## BaHfNa2SSe3 (space group #8)
DFT-PBEsol results
mean atomic volume: 27 Å3/atom

## Hf2PdPt3 (space group #99)
DFT-HSE06 results
theoretical E_gap: 0.0 eV

## NiPtAg2O4 (space group P2/m), +3% uniaxial strain along [010], other dimensions held
DSH results
remark: doubtful: the k-points may have missed a band edge, or a crossing of bands
theoretical E_gap: 2.1 eV

## ordered Ta0.5Nb0.5Ge0.5Si1.5 (space group #99)
DFT-PBEsol results
theoretical E_gap: 0.0 eV

## BaHfN2 (space group P4/nmm)
HISS results
theoretical E_gap: 2.8 eV
experiment: band gap = 2.17 eV (polycrystal, optical absorption edge)

## In2O3S3Si2 (space group #1), +1% uniaxial strain along [001]
DFT-HSE06 results
remark: without LO-TO splitting
top zone-centre optical mode: 883 cm-1

## ordered CdS0.5Se0.25Te0.25 (space group #156)
DFT-r2SCAN results
heat of formation: -0.7 eV/atom

## CoGe2NiSi2 (space group #166)
DFT-r2SCAN results
a-axis lattice constant: 3.864 angstrom
unit-cell edge length c: 19.13 angstrom
volumetric mass density: 6.426 g/cc
mean NN distance: 2.341 angstrom

## Au2InSnSb2 (space group R3m)
PET-OMat-S (machine-learned potential) results
elastic modulus C44: 7.02 GPa
VRH Poisson's ratio: 0.471
isotropic aggregate VP: 2.744 km/s
aggregate shear-wave velocity VS: 0.642 km/s
elastic Debye temperature θD: 73.50 K

## AgCs3Te (space group #176), -1.5% uniaxial strain along [0001]
DFT-PBEsol results
remark: doubtful
electronic DOS in a window of about ±0.2 eV centered on the Fermi energy: 0.372 states/eV per atom

## AsB3PSb (space group #44)
DFT-HSE06 results
theoretical E_gap: 1.2 eV

## Pd2CuSn (space group P4/mmm)
DFT-r2SCAN results
in-plane ρλ product: 13.23 10⁻¹⁶ Ω m²
c-axis resistivity scaling figure of merit (ρ0λ): 7.139 10⁻¹⁶ Ω m²

## Cu3PTe4 (space group #215)
HISS results
remark: without LO-TO splitting
top zone-centre optical mode: 327 cm-1

## GeTaTi (space group #189)
MACE-MPA-0 (machine-learned potential) results
arithmetic mean of the Voigt and Reuss shear moduli: 97.23 GPa
Hill-averaged Young's modulus: 250.2 GPa
elastic modulus C11: 314.9 GPa
elastic modulus C12: 140.2 GPa
elastic modulus C13: 144.2 GPa
elastic modulus C33: 274.4 GPa

## BiCuSeO (space group P4/nmm), -1.5% biaxial strain in the (001) plane
PET-OMAD-S (machine-learned potential) results
mean atomic volume: 17 Å3/atom

## Ba2BiK2Sb (space group #115), -0.75% biaxial strain in the (100) plane
DFT-PBEsol results
energy relative to the unstrained structure: 0.548 meV per atom
mean in-plane stress σ∥ (positive = tensile): -0.257 GPa

## monoclinic wolframite-type copper(II) tungstate (space group #13)
DFT (LDA) results
remark: not the ground state; doubtful
mean atomic volume: 10 Å3/atom
experiment: CuWO4 (P-1): volume = 11.02 Å³/atom (diffraction)

## ordered Mg0.2Hg0.8S0.2Te0.8 (space group #119), at 1.5 GPa
DFT-PBEsol results
mean atomic volume: 31 Å3/atom

## Ag3CrSe4 (space group #215)
DFT-PBEsol results
electronic DOS in a window of about ±0.2 eV centered on the Fermi energy: 0.481 states/eV per atom
spin polarization near EF: 66.00 %
arithmetic mean of the Voigt and Reuss shear moduli: 7.30 GPa
Hill-averaged Young's modulus: 19.89 GPa
elastic modulus C11: 40.58 GPa
elastic modulus C12: 16.05 GPa

## MgTe (space group P4/nmm)
r2SCAN+D3(BJ) results
mean atomic volume: 31 Å3/atom
experiment: MgTe (P63mc): volume = 32.42 Å³/atom (diffraction)

## ordered Cd0.5Zn0.5Se0.75Te0.25 (space group #6), +6.75% shear strain between [001] and [010]
DFT-PBEsol results
min. optical phonon freq. at Γ (imag. as negative): 32.89 cm-1

## Y2PtAu (space group P4/mmm)
DFT-PBEsol results
c-axis resistivity scaling figure of merit (ρ0λ): 9.606 10⁻¹⁶ Ω m²
VRH Poisson's ratio: 0.345
isotropic aggregate VP: 3.778 km/s
aggregate shear-wave velocity VS: 1.839 km/s
elastic Debye temperature θD: 221.4 K

## CsLiO2Zn (space group #156)
DD-r2SCANH results
theoretical E_gap: 4.3 eV

## Ga5Ti3 (space group #47)
DFT-r2SCAN results
heat of formation: -0.5 eV/atom